{"formula": "cubic HgCr₂S₄", "sg": "Fd3̄m", "xc": "BEEF-vdW", "spin moment at the Cr site [Bohr magnetons]": 2.80, "experiment": "ordered moment 2.7 μB (for Cr, 1.5 K, neutron powder diffraction)"}
{"formula": "Cs2Hg3I8", "sg": "Cm", "xc": "HSEsol", "unit-cell parameter a [angstrom]": 7.379, "unit-cell edge length b [angstrom]": 21.954, "length of lattice vector c [angstrom]": 7.795, "beta [deg]": 109.42}
{"formula": "Na2MnGe2Se6", "sg": "I4/mcm", "xc": "BLYP", "E_form [eV/atom]": -0.61}
{"formula": "orthorhombic KTiO(AsO₄)", "sg": "Pna2₁", "xc": "HSE06", "high-frequency dielectric constant ε_∞": 3.19}